orthorhombic NaOCN in P212121; PBE; magnetization M 0.00 μB per atom
MnRhGe in Pnma; r2SCAN+rVV10; E_form -0.52 eV per atom
hexagonal Er3NiGa3Si2 in P-62m; r²SCAN; volume 18.1 Å³/atom
spinel CuCr2S4; PBE; volume 17.0 Å³/atom; vs measured: volume 16.86 Å³/atom (diffraction)